Simulation summary

Q: What does DFT (r2SCAN) give for MnSnO4 (space group I41md)?
A: The volume per atom is 10.7 Å³/atom.

Q: What does DFT (r2SCAN) give for Al2Co3Si (space group P-3m1, No. 164)?
A: The volume per atom is 11.0 Å³/atom.

Task: estimate the DFT (r2SCAN) result for CaFe2O4-type Gd2BaO4.
Answer: volume per atom 16.1 Å³/atom

Task: estimate the DFT (r2SCAN) result for InMgSc3 (space group Cmcm, No. 63).
Answer: volume per atom 23.0 Å³/atom

Task: estimate the r2SCAN+D4 result for ZrLiSb (space group P4/nmm, No. 129).
Answer: volume per atom 20.1 Å³/atom

Q: What does DFT (r2SCAN) give for RhNbP (space group Pnma, No. 62)?
A: The volume per atom is 14.2 Å³/atom.

Q: What does DFT-PBEsol give for GaNi6Ti (space group P4/mmm, No. 123)?
A: The volume per atom is 11.1 Å³/atom.

Q: What does rev-vdW-DF2 give for Bi3AsTe3S3 (space group P1)?
A: The volume per atom is 29.7 Å³/atom.

Q: What does DFT (r2SCAN) give for monoclinic Al2SrO4?
A: The volume per atom is 13.7 Å³/atom.
Experiment gives Al2SrO4 (P21) a volume of 13.71 Å³/atom (diffraction).

Task: estimate the hybrid DFT (HSE06) result for HgTeO4 (space group C2/c, No. 15).
Answer: volume per atom 17.5 Å³/atom

Q: What does hybrid DFT (HSE06) give for delafossite FeCuO2?
A: The volume per atom is 11.4 Å³/atom.
Measurements on it find a volume of 11.41 Å³/atom (diffraction).

Q: What does DFT (r2SCAN) give for Zn3Li2F8 (space group C2/m, No. 12)?
A: The volume per atom is 11.4 Å³/atom.

Task: estimate the r2SCAN+rVV10 result for Zn2MgN2 (space group P-3m1, No. 164).
Answer: volume per atom 10.8 Å³/atom

Task: estimate the DFT (r2SCAN) result for Ir7B3 (space group P63mc, No. 186).
Answer: volume per atom 12.1 Å³/atom

Task: estimate the DFT (r2SCAN) result for RhSi (space group Pnma, No. 62).
Answer: volume per atom 13.7 Å³/atom
In experiments on RhSi (P21/c), the volume is 13.04 Å³/atom (diffraction).

Task: estimate the r2SCAN+rVV10 result for Hg7Sn (space group P-6m2).
Answer: volume per atom 24.6 Å³/atom